First-principles data

crystal & space group & case & functional & remark & result & experiment \\
\hline
tetragonal Al2InVSr2S8 & P-42m, no. 111 & - & DFT (r2SCAN) & - & volume 24.9 Å³/atom & - \\
orthorhombic Cu5Mo & Cmmm, no. 65 & on the lattice of MoNi5 & DFT (r2SCAN) & - & electronic density of states near the Fermi level (within about 0.2 eV) 0.842 states/eV per atom & - \\
orthorhombic Pd5SrGe2 & Immm, no. 71 & - & DFT (PBEsol) & - & volume 17.4 Å³/atom & - \\
tetragonal CdZrMg & P4/nmm, no. 129 & - & DFT (r2SCAN) & - & second-order elastic constant C33 84.04 GPa; second-order elastic constant C44 59.33 GPa; polycrystalline longitudinal sound velocity 4.453 km/s & - \\
tetragonal Ga2Ni & P4/mmm, no. 123 & - & hybrid DFT (HSE06) & - & calculated E_g 0.00 eV & - \\
cubic Ta2Mg2O7 & Fd-3m, no. 227 & - & MACE-MPA-0 (machine-learned potential) & - & Voigt–Reuss–Hill shear modulus 99.18 GPa; modulus of elasticity (Hill average) 244.4 GPa; second-order elastic constant C11 290.0 GPa; second-order elastic constant C12 83.20 GPa; second-order elastic constant C44 96.46 GPa; ν (Hill average) 0.232 & - \\
tetragonal NiPdPt2Fe2 & P4mm, no. 99 & - & DFT (LDA) & - & total magnetic moment per atom 1.14 μB per atom & - \\
tetragonal LaBaS2F & P4/nmm, no. 129 & - & hybrid DFT (HSE06) & - & calculated E_g^dir 1.347 eV & - \\
tetragonal Ru5CrSi4 & P4/mmm, no. 123 & - & AM05 & not the ground state; doubtful & DOS spin polarization near E_F 25.41 % & - \\
InF3 & R-3c & +1.5% biaxial strain in the (0001) plane & optB88-vdW & - & volume 14.6 Å³/atom & unstrained InF3 (R-3c): volume = 15.19 Å³/atom (diffraction) \\
orthorhombic ZnAu2SiSe4 & Pmn2_1, no. 31 & -3% uniaxial strain along [001] & DFT (r2SCAN) & - & unit-cell edge length a 7.851 Å; unit-cell edge length b 7.556 Å; c 6.533 Å; crystal density 6.883 g/cc; avg. NN distance r_NN 2.358 Å; shortest Zn nearest-neighbour distance 2.438 Å & - \\
monoclinic CoIr3 & C2/m, no. 12 & spins parallel & DFT (LDA) & doubtful & volume 13.1 Å³/atom & - \\
cubic GaCoRuV & F-43m, no. 216 & - & SevenNet-l3i5 (machine-learned potential) & without LO-TO splitting & highest optical phonon frequency at Γ 195 cm^-1 & - \\
monoclinic Ge10SiC & Cm, no. 8 & at 2 GPa & DFT (r2SCAN) & - & volume 20.1 Å³/atom & - \\
trigonal SbGaN2 & P-3m1, no. 164 & on the lattice of AlGaN2 & hybrid DFT (HSE06) & - & calculated E_g 0.00 eV & - \\
tetragonal niobium monoselenide & P4/nmm, no. 129 & - & LDA (VWN) & doubtful & average Fermi velocity 3.501 10⁵ m/s & - \\
orthorhombic silver aluminum sulfide & Pna2_1, no. 33 & - & DFT (PBEsol) & - & CBM effective mass 0.21 m_0 & - \\
tetragonal In8AuAg3 & I4/m, no. 87 & - & hybrid DFT (HSE06) & - & calculated E_g 0.00 eV & - \\
cubic AlLiAuSc & F-43m, no. 216 & - & BEEF-vdW & - & bulk modulus B_0 87 GPa & - \\
hexagonal magnesium nitride chloride & P-6m2, no. 187 & - & DFT (r2SCAN) & - & electronic density of states near the Fermi level (within about 0.4 eV) 0.711 states/eV per atom & - \\
rhombohedral MoSbF6 & R-3, no. 148 & - & hybrid DFT (HSE06) & - & calculated E_g 3.49 eV & - \\
Ni3Ag & Pm-3m & - & DFT (LDA) & - & total magnetic moment per atom 0.36 μB per atom & - \\
hexagonal Sn2CrHf6 & P-62m, no. 189 & +2.4% biaxial strain in the (10-10) plane & DFT (r2SCAN) & - & c 3.571 Å; crystal density 11.81 g/cc; avg. NN distance r_NN 2.796 Å; shortest Cr nearest-neighbour distance 2.571 Å; distance from chromium to the furthest atom in its first coordination sphere 2.638 Å; ε_zz (z normal to the (10-10) plane) -2.749 % & - \\
rhombohedral AlGa3PSb3 & R3m, no. 160 & +1% biaxial strain in the (0001) plane & DFT (PBEsol) & - & volume 27.0 Å³/atom & - \\